Q: What does PET-MAD-S 1.6+D3(BJ) (machine-learned potential) give for InGa$_2$As$_3$ (#21)?
A: The cell volume per atom is 24.2 Å³/atom.

Measurements on ZnS (10-layer polytype, P63mc) find a volume of 19.76 Å³/atom (diffraction).
Q: What does PET-OMat-S (machine-learned potential) give for zinc sulfide (#59)?
A: The cell volume per atom is 22.1 Å³/atom.

Task: estimate the DFT (PBEsol) result for MgCu2SiTe4 (I-42m).
Answer: cell volume per atom 27.2 Å³/atom

Q: What does DFT (r2SCAN) give for half-Heusler NbRuSb (#216) (-3.6% biaxial strain parallel to (001))?
A: The cell volume per atom is 18.8 Å³/atom.